Computed values

compound	space group	system	theory	remark	average volume per atom [A^3/atom]	measured
TaPd2	Immm, no. 71	uniaxial [001] strain of -0.75%	HISS	doubtful: it relaxed to a cell whose proportions differ from the given one's by over 8%	15.4	unstrained TaPd2 (Immm): volume 15.36 Å³/atom (diffraction)
LaHgS2	Pmma, no. 51	-	MACE-MPA-0 (machine-learned potential)	-	25.3	-
Nb5Hf	C2/m, no. 12	-	PET-OMAD-S (machine-learned potential)	-	18.1	-
TiW4	P-1, no. 2	-	HSE12s+SOC	-	15.8	-
BiPTe2S	P2/m, no. 10	-	DFT-LDA	-	26.7	-
NbMnFeSn	F-43m, no. 216	-	optPBE-vdW	-	14.6	-
Ga5C3N	P63mc	-	GGA-PBEsol	-	12.1	-
KTlS	P3m1, no. 156	-	N12	-	32.4	-